Simulation summary

When Zn2NCl (space group P-4m2, No. 115) is calculated with r²SCAN+rVV10, the mean atomic volume is 15.9 Å3/atom.

We ran DFT-r2SCAN on Ti2PbCBi2 (space group P63/mmc, No. 194) and found that its mass density is 9.46 g cm⁻³, its formation energy with respect to competing phases is 49 meV per atom, its crystal binding energy relative to isolated atoms is 4.47 eV per atom and its electronic DOS g(EF) is 0.61 per eV per atom.

When CaCu2F7 (space group C2/c) is calculated with DFT-r2SCAN, the highest magnetic moment on any atom is 1.04 Bohr magnetons, the magnetization is 0.00 T and the absolute spin polarisation at the Fermi level is 0.0 %.

We ran DFT-HSE06 on copper indium fluoride (CuInF6) (space group P42nm, No. 102) and found that its mean atomic volume is 13.4 Å3/atom.

When cesium yttrium cobalt sulfide (CsYCoS3) (space group Cmcm, No. 63) is calculated with r²SCAN+rVV10, the mass density is 3.97 g cm⁻³, the formation energy with respect to competing phases is -1 meV per atom and the crystal binding energy relative to isolated atoms is 4.84 eV per atom.

When calcium indium sulfide (CaIn2S4) (space group P-3m1, No. 164) (gap: HSE06, wavelength: 589, thickness: 500) is calculated with an independent-particle absorption spectrum (r²SCAN+rVV10, shifted to HSE06's gap), the calculated optical absorption edge minus bandgap is 0.78 eV, the refractive index n (λ = 589 nm) is 2.42 and the birefringence at 589 nm is 0.200.

We ran DFT-r2SCAN on Tl3AsO4 (space group I-43m, No. 217) and found that its mean atomic volume is 19.5 Å3/atom.

When Ba3Al2Si4 (space group P-3m1) is calculated with DFT-r2SCAN, the calculated bandgap energy is 0.00 eV.

We ran DFT-HSE06 on NaPF6 (space group P312, No. 149) and found that its calculated bandgap energy is 10.05 eV.

When potassium titanium selenide (KTiSe2) (space group R-3m, No. 166) is calculated with DFT-PBE, the net magnetization is 0.00 Bohr magnetons per atom.

When cesium indium fluoride (CsInF3) (space group Fm-3m, No. 225) is calculated with DFT-HSE06, the calculated bandgap energy is 4.00 eV.

When intermetallic Mg5Cd4Bi6 (space group C2/m, No. 12) is calculated with DFT-r2SCAN, the enthalpy of formation is -0.12 eV per atom.

When potassium titanium fluoride (K2Ti3F10) (space group I4/mmm, No. 139) is calculated with r²SCAN+U, the calculated bandgap energy is 1.09 eV.

When lithium bismuth sulfide (LiBiS2) (space group R-3m, No. 166) is calculated with DFT-HSE06, the calculated bandgap energy is 2.03 eV.

When TlSrIO6 (space group P-6c2, No. 188) is calculated with an optimally tuned hybrid with spin-orbit coupling, the calculated bandgap energy is 4.07 eV.

When BeGaBS4 (space group I-4) is calculated with HSEsol, the calculated direct band gap is 3.21 eV, the mass density is 3.24 g cm⁻³ and the formation energy with respect to competing phases is 26 meV per atom.

We ran DFT-r2SCAN on samarium vanadium rhodium silicide (Sm2VRh3Si4) (space group C222, No. 21) and found that its bulk modulus is 148 GPa.

When lithium aluminum phosphide (Li3AlP2) (space group I-42d, No. 122) is calculated with DFT-r2SCAN, the net magnetization is 0.00 Bohr magnetons per atom.

We ran r²SCAN+U on cesium cobalt oxide (Cs2Co2O5) (space group C2, No. 5) and found that its mean atomic volume is 20.8 Å3/atom.

Experimentally, RbCuO (I4/mmm) has a volume of 22.04 Å³/atom (diffraction). When rubidium copper oxide (RbCuO) (space group I4/mmm, No. 139) is calculated with DFT-PBE, the mean atomic volume is 22.9 Å3/atom.

When potassium silver vanadium oxide (KAgV2O6) (space group C2, No. 5) is calculated with r²SCAN+U, the calculated bandgap energy is 2.28 eV.

Measurements on CdTe (F-43m) find a cohesive energy of 99 kcal/mol. Measurements on CdTe (zincblende, F-43m) find a density of 5.8 g/cm³ (300 K). We ran DFT-PBE on CdTe (space group Fddd) and found that its mass density is 4.20 g cm⁻³, its formation energy with respect to competing phases is 142 meV per atom and its crystal binding energy relative to isolated atoms is 1.90 eV per atom.

When lithium beryllium iridium oxide (Li2BeIrO4) (space group P4/nmm, No. 129) is calculated with DFT-r2SCAN, the calculated direct band gap is 0.98 eV.

We ran DFT-r2SCAN on cesium vanadium fluoride (Cs2VF6) (space group I4/mmm, No. 139) (remark: the magnetic order is undecided) and found that its highest magnetic moment on any atom is 0.76 Bohr magnetons, its magnetization is 0.06 T and its energy of the lowest non-ferromagnetic order relative to the ferromagnetic state is 0.0 meV per magnetic atom.